DFT results

## CdCl6InRb (P312), point defect H_i^0, 27-atom cell
DD-RSH-CAM results
theoretical widest DOS gap near the Fermi level EF: 3.328 eV
theoretical electronic gap between occupied and empty levels: 2.981 eV
cell spin magnetic moment: 1 μB
largest atomic spin magnetic moment: 0.471 μB

## CuKS (P6_3/mmc), point defect Cu_i^0, 24-atom cell
HSE06 results
remark: doubtful
theoretical widest DOS gap near the Fermi level EF: 0.771 eV

## O4Sn3 (P2_1/c), point defect Se_Sn (6-fold site), 1 in 12
DSH results
theoretical widest DOS gap near the Fermi level EF: 2.296 eV
theoretical electronic gap between occupied and empty levels: 2.296 eV
lab value: O4Sn3 (P21/c): band gap = 2.61 eV (nanostructure, diffuse reflectance)

## Cd5MgTe6 (P2)
HSE06 results
theoretical widest DOS gap near the Fermi level EF: 1.763 eV
theoretical electronic gap between occupied and empty levels: 1.763 eV

## HgMg2Se5Zn2 (Cm), point defect Va_Zn^0 (site 1 of 2), 30-atom cell
SOGGA results
remark: doubtful: the moment doesn't fit the electron count, so bands are partly filled on this k-mesh
theoretical widest DOS gap near the Fermi level EF: 0.688 eV
theoretical electronic gap between occupied and empty levels: 0.000 eV

## GeO8TiZr2 (Cmm2), point defect Va_Zr^0 (site 2 of 2), 24-atom cell
LAK results
remark: doubtful
theoretical widest DOS gap near the Fermi level EF: 1.998 eV

## C3O3Rb (C2/m), point defect Va_C^0 (site 2 of 2), 28-atom cell
HSE06 results
theoretical widest DOS gap near the Fermi level EF: 2.303 eV
theoretical electronic gap between occupied and empty levels: 1.395 eV

## AlN4ScY2 (C2/m)
HSE12 results
theoretical widest DOS gap near the Fermi level EF: 1.619 eV
theoretical electronic gap between occupied and empty levels: 1.619 eV

## CdO2Zn (R3m)
CAM-B3LYP results
theoretical widest DOS gap near the Fermi level EF: 4.206 eV
theoretical electronic gap between occupied and empty levels: 4.206 eV

## Cs2GeP2 (Ibam), neutral Cs interstitial, 30-atom cell
PBEsol results
theoretical widest DOS gap near the Fermi level EF: 1.017 eV
theoretical electronic gap between occupied and empty levels: 0.000 eV

## Cs2SnTe4Zn (I-42m), point defect Pb_Sn, 1 in 4
r2SCAN results
theoretical widest DOS gap near the Fermi level EF: 0.776 eV
theoretical electronic gap between occupied and empty levels: 0.776 eV

## Cs6Na3Ir3O2Cl16 (P1), middle pair
LC-ωPBE results
theoretical widest DOS gap near the Fermi level EF: 7.954 eV
theoretical electronic gap between occupied and empty levels: 7.954 eV
cell spin magnetic moment: 2 μB
largest atomic spin magnetic moment: 0.572 μB

## AlAsFNaO4 (C2/c)
HLE16 results
theoretical widest DOS gap near the Fermi level EF: 4.430 eV
theoretical electronic gap between occupied and empty levels: 4.430 eV

## RaIn2P2 (P63/mmc), Cd substituting for In, 1 in 12
HSE06 results
theoretical widest DOS gap near the Fermi level EF: 0.239 eV
theoretical electronic gap between occupied and empty levels: 0.000 eV

## O2Si (Ibam), vanadium-on-Si substitution (site 2 of 2), 1 in 12
HSE06 results
theoretical widest DOS gap near the Fermi level EF: 3.005 eV
theoretical electronic gap between occupied and empty levels: 3.005 eV
cell spin magnetic moment: 1 μB
largest atomic spin magnetic moment: 0.787 μB
lab value: undoped O2Si (amorphous, fused silica): band gap = 8.9 eV

## CaO4Ru (I4_1/amd)
HSE06 results
theoretical widest DOS gap near the Fermi level EF: 2.444 eV
theoretical electronic gap between occupied and empty levels: 2.444 eV
largest atomic spin magnetic moment: 0.927 μB

## AsGa8P7 (R3), point defect Va_Ga^0 (site 4 of 4), 32-atom cell
MVS results
theoretical widest DOS gap near the Fermi level EF: 0.384 eV
theoretical electronic gap between occupied and empty levels: 0.000 eV

## HgSe3Te3Zn5 (P3m1), point defect P_Se (site 2 of 3), 1 in 12
LDA results
theoretical widest DOS gap near the Fermi level EF: 0.503 eV
theoretical electronic gap between occupied and empty levels: 0.000 eV

## BaBiO6SbSr (R3), point defect Rb_Ba, 1 in 4
optB88-vdW results
theoretical widest DOS gap near the Fermi level EF: 1.944 eV
theoretical electronic gap between occupied and empty levels: 0.000 eV

## GeSi7 (P-4m2), Bi substituting for Ge, 1 in 4
r2SCAN results
theoretical widest DOS gap near the Fermi level EF: 0.378 eV
theoretical electronic gap between occupied and empty levels: 0.000 eV

## ClNTh (P4/nmm), point defect I_Cl, 1 in 16
r²SCAN+D4 results
theoretical widest DOS gap near the Fermi level EF: 2.804 eV
theoretical electronic gap between occupied and empty levels: 2.804 eV
lab value: undoped ClNTh (P4/nmm): band gap = 3.79 eV (UV-vis diffuse reflectance)

## cubic Hf3N4 (I-43d), point defect Ir_Hf, 1 in 12
mBEEF results
theoretical widest DOS gap near the Fermi level EF: 0.567 eV
theoretical electronic gap between occupied and empty levels: 0.043 eV
lab value: undoped Hf3N4 (cubic Th3P4 type, I-43d): band gap = 1.8 eV (nearly direct; spectroscopy combined with theory, soft X-ray spectroscopy)

## Al2MgO4 (I4_1/amd), point defect H_O, 1 in 16
RS-DDH results
theoretical widest DOS gap near the Fermi level EF: 4.827 eV
theoretical electronic gap between occupied and empty levels: 2.888 eV
cell spin magnetic moment: 1 μB
largest atomic spin magnetic moment: 0.133 μB

## FeSi-type RuSi
rev-vdW-DF2 results
theoretical widest DOS gap near the Fermi level EF: 0.229 eV
theoretical electronic gap between occupied and empty levels: 0.229 eV
lab value: band gap = 0.26 eV (electrical transport)

## wurtzite-derived GeMgN2, point defect Bi_Mg, 12.5% Bi
HSE06 results
theoretical widest DOS gap near the Fermi level EF: 1.219 eV
theoretical electronic gap between occupied and empty levels: 1.177 eV
cell spin magnetic moment: 1 μB
largest atomic spin magnetic moment: 0.190 μB
lab value: GeMgN2 (Pna21): band gap = 4.28 eV (film, optical transmittance)

## Ba3O5V (I4/mcm), point defect Sr_Ba (10-fold site), 1 in 12
r²SCAN+D3(BJ) results
theoretical widest DOS gap near the Fermi level EF: 1.748 eV
theoretical electronic gap between occupied and empty levels: 0.331 eV

## CdCs3H5 (I4/mcm), point defect Va_Cd^0, 36-atom cell
HSE06 results
theoretical widest DOS gap near the Fermi level EF: 3.593 eV
theoretical electronic gap between occupied and empty levels: 3.593 eV

## O3W (P-42_1m)
DD-PBE0 results
theoretical widest DOS gap near the Fermi level EF: 2.792 eV
theoretical electronic gap between occupied and empty levels: 2.792 eV
lab value: O3W (phase not stated): band gap = 2.8 eV (indirect, approximate)

## CuLaSrTe3 (P-1)
r²SCAN+D3(BJ) results
theoretical widest DOS gap near the Fermi level EF: 0.669 eV
theoretical electronic gap between occupied and empty levels: 0.669 eV

## Ag2MgSe4Ti (I-4)
HSE06 results
theoretical widest DOS gap near the Fermi level EF: 2.045 eV
theoretical electronic gap between occupied and empty levels: 2.045 eV

## enargite-type copper selenophosphate, B-on-Cu substitution (site 2 of 2), B doping level: 16.7%
PBEsol results
theoretical widest DOS gap near the Fermi level EF: 0.708 eV
theoretical electronic gap between occupied and empty levels: 0.000 eV
lab value: undoped Cu3PSe4 (Pmn21): band gap = 1.35 eV (optical band gap)

## Al6AsN2P3 (Cm)
RS-DDH results
theoretical widest DOS gap near the Fermi level EF: 1.414 eV
theoretical electronic gap between occupied and empty levels: 1.414 eV